Computed values

When LiAlS2 [I-42d, #122] is calculated with r²SCAN (remark: without LO-TO splitting), the highest-frequency Γ mode without LO–TO splitting is 441 cm-1.

We ran GGA-PBEsol on W2Ru2CN [Pm, #6] (remark: without LO-TO splitting) and found that its highest-frequency Γ mode without LO–TO splitting is 632 cm-1.

When Au3Cu5 [Cmmm, #65] (+2.4% biaxial strain in the (001) plane) is calculated with GGA-PBEsol (remark: without LO-TO splitting), the highest-frequency Γ mode without LO–TO splitting is 211 cm-1.

We ran HSEsol on Zn2Sc6O [Fm-3m, #225] (remark: without LO-TO splitting) and found that its highest-frequency Γ mode without LO–TO splitting is 450 cm-1.

We ran HSE on NiAs-type TiSe (+1% biaxial strain in the (11-20) plane) (remark: without LO-TO splitting) and found that its highest-frequency Γ mode without LO–TO splitting is 273 cm-1.

We ran PBEsol+D3 on CaClI [C2/m, #12] (at 1.5 GPa) (remark: without LO-TO splitting) and found that its highest-frequency Γ mode without LO–TO splitting is 258 cm-1.

When CoCuSn2 [I-4m2, #119] is calculated with HSE (remark: doubtful: the run may have ended in a false, metastable or unconverged electronic or spin state; without LO-TO splitting), the highest-frequency Γ mode without LO–TO splitting is 158 cm-1.

When TiTaW2Mo4 [P4/mmm] is calculated with PET-MAD-S 1.6 (machine-learned potential) (remark: without LO-TO splitting), the highest-frequency Γ mode without LO–TO splitting is 255 cm-1.

We ran PET-OMAD-S (machine-learned potential) on La2PtGe3 [Imm2, #44] (remark: without LO-TO splitting) and found that its highest-frequency Γ mode without LO–TO splitting is 250 cm-1.

We ran GGA-PBEsol on Ga3AlPAs3 [R3m, #160] (+2.4% biaxial strain in the (11-20) plane, other dimensions held) (remark: without LO-TO splitting) and found that its highest-frequency Γ mode without LO–TO splitting is 354 cm-1.

When CsK2P [Fm-3m, #225] is calculated with GGA-PBEsol (remark: without LO-TO splitting), the highest-frequency Γ mode without LO–TO splitting is 124 cm-1.

When TaMo8 [I4/mmm, #139] (at 4.5 GPa) is calculated with EAM (force field) (remark: without LO-TO splitting), the highest-frequency Γ mode without LO–TO splitting is 259 cm-1.

We ran GFN1-xTB (tight binding) on wurtzite GaAs (-3% biaxial strain in the (11-20) plane) (remark: without LO-TO splitting) and found that its highest-frequency Γ mode without LO–TO splitting is 236 cm-1. Experiment gives GaAs (P63mc) a highest zone-centre phonon of 267 cm⁻¹ (nanostructure, Raman scattering at room temperature).

We ran GGA-PBEsol on CaZn7O8 [P3m1] (+1.5% biaxial strain in the (10-10) plane) (remark: without LO-TO splitting) and found that its highest-frequency Γ mode without LO–TO splitting is 538 cm-1.

We ran r²SCAN on Cd4SnGeO8 [C2/m, #12] (+0.5% biaxial strain in the (010) plane) (remark: without LO-TO splitting) and found that its highest-frequency Γ mode without LO–TO splitting is 634 cm-1.

We ran r2SCAN+D4 on Cs2SiS3 [C2/m, #12] (remark: without LO-TO splitting) and found that its highest-frequency Γ mode without LO–TO splitting is 586 cm-1.

When YCuTl5 [P4/mmm, #123] is calculated with HSE (remark: without LO-TO splitting), the highest-frequency Γ mode without LO–TO splitting is 129 cm-1.

We ran HSE on Ta2Fe3Mn [R-3m, #166] (remark: without LO-TO splitting) and found that its highest-frequency Γ mode without LO–TO splitting is 393 cm-1.

We ran GGA-PBEsol on PdPbF6 [R-3, #148] (remark: without LO-TO splitting) and found that its highest-frequency Γ mode without LO–TO splitting is 546 cm-1.

We ran GGA-PBEsol on Cs2HfCl4Br2 [C2/m, #12] (+2% biaxial strain in the (100) plane) (remark: without LO-TO splitting) and found that its highest-frequency Γ mode without LO–TO splitting is 302 cm-1.

When Ba2LaRuO6 [P-1, #2] (at 16 GPa) is calculated with GGA-PBEsol (remark: not the ground state; without LO-TO splitting), the highest-frequency Γ mode without LO–TO splitting is 814 cm-1.

We ran HSE on PdInAgCu [P4mm, #99] (remark: without LO-TO splitting) and found that its highest-frequency Γ mode without LO–TO splitting is 167 cm-1.

When Cs2ZnGeCl6 [Fm-3m] is calculated with HISS (remark: without LO-TO splitting), the highest-frequency Γ mode without LO–TO splitting is 276 cm-1.

We ran GGA-PBEsol on HfGe [Cmcm] (remark: without LO-TO splitting) and found that its highest-frequency Γ mode without LO–TO splitting is 242 cm-1.

We ran r²SCAN on Ba2CaF6 [Immm] (remark: without LO-TO splitting) and found that its highest-frequency Γ mode without LO–TO splitting is 335 cm-1.

When delafossite YCuO2 [R-3m, #166] is calculated with PBEsol+U (remark: without LO-TO splitting), the highest-frequency Γ mode without LO–TO splitting is 655 cm-1.

We ran PET-OMat-S (machine-learned potential) on WMoTaC3 [P-6, #174] (remark: without LO-TO splitting) and found that its highest-frequency Γ mode without LO–TO splitting is 622 cm-1.

When Hg4MgS4Se [R3m, #160] is calculated with GGA-PBEsol (remark: without LO-TO splitting), the highest-frequency Γ mode without LO–TO splitting is 350 cm-1.

We ran PET-OMAD-S (machine-learned potential) on Na2ZnGeSeS3 [Cm, #8] (remark: without LO-TO splitting) and found that its highest-frequency Γ mode without LO–TO splitting is 375 cm-1.

When Ta3Au [Cmmm, #65] is calculated with r²SCAN (remark: without LO-TO splitting), the highest-frequency Γ mode without LO–TO splitting is 167 cm-1.

When Cs2ZnGeTe4 [I-42m, #121] (on the lattice of Cs2ZnSnTe4) is calculated with HSE (remark: without LO-TO splitting), the highest-frequency Γ mode without LO–TO splitting is 236 cm-1.

We ran r2SCAN+D3(BJ) on AuSeCl [P-1, #2] (remark: without LO-TO splitting) and found that its highest-frequency Γ mode without LO–TO splitting is 346 cm-1.